Calculated properties

Calculations on trigonal Ba3HfTiMnO9 (P3m1) with MACE-MPA-0 (machine-learned potential) yield a volume of 13.5 Å³ per atom.
With LDA, we obtain for orthorhombic BaAgNaSe2 (Cmme) a volume of 25.2 Å³ per atom.
Calculations on rhombohedral RhCu3Al3 (R3m) with MACE-MPA-0 (machine-learned potential) yield a volume of 13.8 Å³ per atom.
Measurements on unstrained AgGaTe2 (I-42d) find a volume of 29.51 Å³/atom (diffraction). Calculations on orthorhombic AgGaTe2 (Amm2) (-0.8% uniaxial strain along [010]) with PBEsol yield a volume of 30.2 Å³ per atom.
In experiments on C7H6ClNO4S (P-1), the volume is 11.39 Å³/atom (298 K, diffraction). With rVV10, we obtain for C7H6ClNO4S (P-1) a volume of 10.8 Å³ per atom.
With PBEsol, we obtain for Ga4BSbAs4 (Imm2) a volume of 21.8 Å³ per atom.
With HSE06, we obtain for LiPd2Zn (Fm-3m) a volume of 13.6 Å³ per atom.
Calculations on rhombohedral RuCo2Ni2Si10 (R3m) with MACE-MPA-0 (machine-learned potential) yield a volume of 13.6 Å³ per atom.
With r2SCAN, we obtain for In2Al5P3As4 (R3m) (at 2 GPa) a volume of 22.7 Å³ per atom.
With r2SCAN+rVV10, we obtain for rhombohedral Sc4RuNi2Zn (R-3m) a volume of 16.3 Å³ per atom.
With r2SCAN, we obtain for orthorhombic Hf3SiO (Cmcm) (at 1.5 GPa) a volume of 15.6 Å³ per atom.
With r2SCAN, we obtain for rhombohedral Y5N (R-3m) a volume of 26.9 Å³ per atom.
With HSE06, we obtain for Ni2GeS4 (Fd-3m) (+1.5% biaxial strain in the (001) plane) (remark: doubtful: the cells may differ in a second way, such as a distortion that only some of them made, so their differences needn't come from the stated change) a volume of 16.1 Å³ per atom.
With MACE-MPA-0 (machine-learned potential), we obtain for B5PAs3Sb (R3m) (+1% biaxial strain in the (0001) plane) a volume of 14.5 Å³ per atom.
Calculations on tetragonal Co2ZrSi2 (I4/mmm) (-3% uniaxial strain along [100]) with r2SCAN yield a volume of 13.1 Å³ per atom.
Calculations on CrB-type ScSi (Cmcm) (at 8 GPa) with CHGNet 0.3.0 (machine-learned potential) (remark: doubtful: it relaxed to a cell whose proportions differ from the given one's by over 8%) yield a volume of 16.5 Å³ per atom.
Calculations on monoclinic Ru2O2BrF3 (C2) with r2SCAN+rVV10 yield a volume of 15.0 Å³ per atom.
With HSE06, we obtain for tetragonal Ti3Pt4Bi4 (I-42m) (+1% biaxial strain in the (100) plane) a volume of 22.7 Å³ per atom.
Calculations on tetragonal Cu9In2Ge (P4/mmm) with r2SCAN yield a volume of 13.3 Å³ per atom.
With rVV10, we obtain for monoclinic VPt3S8 (C2/m) a volume of 19.0 Å³ per atom.
With PBEsol, we obtain for triclinic In5SnSb2AsTe (P1) (+2% biaxial strain in the (001) plane) a volume of 34.4 Å³ per atom.
Experiment gives H8Zn3P2O12 (Pnma) a volume of 9.72 Å³/atom (diffraction). Calculations on monoclinic H8Zn3P2O12 (P21/c) with HSE06 yield a volume of 9.2 Å³ per atom.
Calculations on LiTiPb2O6 (I4/m) with r2SCAN yield a volume of 11.8 Å³ per atom.
With r2SCAN+D3(BJ), we obtain for hexagonal ZrSeTe (P63mc) a volume of 28.9 Å³ per atom.